Calculated properties

1. Co<sub>2</sub>B<sub>2</sub>O<sub>5</sub> in P-1, Fe<sub>Co</sub> (site 2 of 2), 1-in-8 replacement: HSE calculated widest DOS gap near the Fermi level E<sub>F</sub> 3.383 eV, calculated energy gap between occupied and unoccupied states 3.383 eV, total spin magnetic moment of the cell 25 μB, largest local magnetic moment (spin contribution) 3.571 μB
2. InGa<sub>3</sub>Al<sub>2</sub>As<sub>6</sub> in P1, Ge<sub>As</sub> (site 6 of 6), 1-in-12 replacement: HSE calculated widest DOS gap near the Fermi level E<sub>F</sub> 0.838 eV, calculated energy gap between occupied and unoccupied states 0.000 eV
3. AgAuS in P21/m: r2SCAN+D3(BJ) calculated widest DOS gap near the Fermi level E<sub>F</sub> 0.820 eV, calculated energy gap between occupied and unoccupied states 0.820 eV
4. Cd<sub>2</sub>HgS<sub>2</sub>Se in I-4m2, As<sub>S</sub>, 1-in-10 replacement: r2SCAN0 (remark: doubtful) calculated widest DOS gap near the Fermi level E<sub>F</sub> 0.883 eV, calculated energy gap between occupied and unoccupied states 0.883 eV, total spin magnetic moment of the cell 1 μB
5. Li<sub>2</sub>MgGeS<sub>4</sub> in I-4: HSE calculated widest DOS gap near the Fermi level E<sub>F</sub> 4.089 eV, calculated energy gap between occupied and unoccupied states 4.089 eV
6. Ag3InAl2Se6 in I-4: HSE calculated widest DOS gap near the Fermi level E<sub>F</sub> 1.779 eV, calculated energy gap between occupied and unoccupied states 1.779 eV
7. Zn<sub>3</sub>STe<sub>2</sub> in C222: r²SCAN calculated widest DOS gap near the Fermi level E<sub>F</sub> 0.796 eV, calculated energy gap between occupied and unoccupied states 0.796 eV
8. Mg<sub>3</sub>Cd<sub>3</sub>S<sub>5</sub>Se in Pm, Al<sub>Mg</sub> (site 3 of 3), 1-in-6 replacement: AK13 calculated widest DOS gap near the Fermi level E<sub>F</sub> 2.792 eV, calculated energy gap between occupied and unoccupied states 0.000 eV
9. ordered Cd<sub>0.25</sub>Zn<sub>0.75</sub>Se<sub>0.25</sub>Te<sub>0.75</sub> in R3m, Bi<sub>Te</sub> (site 3 of 3), 1-in-12 replacement: HSE (remark: doubtful: a missing or small moment may come from starting with too little spin, or none) calculated widest DOS gap near the Fermi level E<sub>F</sub> 1.080 eV, calculated energy gap between occupied and unoccupied states 0.000 eV, total spin magnetic moment of the cell 0.000 μB, largest local magnetic moment (spin contribution) 0.000 μB
10. Y<sub>2</sub>ScN<sub>3</sub> in Cmc2<sub>1</sub>, neutral Cu<sub>i</sub>, cell size N<sub>atoms</sub> = 36: r2SCAN+D3(BJ) calculated widest DOS gap near the Fermi level E<sub>F</sub> 1.044 eV, calculated energy gap between occupied and unoccupied states 0.000 eV
11. ordered GaSe<sub>0.5</sub>S<sub>0.5</sub> in R-3m, neutral Va<sub>S</sub>, cell size N<sub>atoms</sub> = 32: GW (G₀W₀@r2SCAN) calculated widest DOS gap near the Fermi level E<sub>F</sub> 1.149 eV, calculated energy gap between occupied and unoccupied states 1.149 eV
12. LiPbBr<sub>3</sub> in P2<sub>1</sub>/m, Ga<sub>Pb</sub>, 1-in-6 replacement: HSE calculated widest DOS gap near the Fermi level E<sub>F</sub> 1.424 eV, calculated energy gap between occupied and unoccupied states 1.090 eV, total spin magnetic moment of the cell 1 μB, largest local magnetic moment (spin contribution) 0.377 μB
13. M'-type LuTaO<sub>4</sub>, Au<sub>Ta</sub>, 1-in-4 replacement: HSE (remark: doubtful) calculated widest DOS gap near the Fermi level E<sub>F</sub> 3.147 eV
14. orthorhombic MgGeN<sub>2</sub> in Pna2<sub>1</sub>, Pt<sub>Mg</sub>, 1-in-8 replacement: DSH calculated widest DOS gap near the Fermi level E<sub>F</sub> 2.696 eV, calculated energy gap between occupied and unoccupied states 2.696 eV; vs experiment: MgGeN2 (Pna21): band gap = 4.28 eV (film, optical transmittance)
15. Cs<sub>2</sub>MgI<sub>4</sub> in I4/mmm, neutral Va<sub>Mg</sub>, cell size N<sub>atoms</sub> = 35: DD-RSH-CAM calculated widest DOS gap near the Fermi level E<sub>F</sub> 4.010 eV, largest local magnetic moment (spin contribution) 0.662 μB
16. ScGaAlN<sub>3</sub> in Cmc2<sub>1</sub>, neutral Sc<sub>Al</sub>, cell size N<sub>atoms</sub> = 24: B3LYP calculated widest DOS gap near the Fermi level E<sub>F</sub> 4.814 eV, calculated energy gap between occupied and unoccupied states 4.814 eV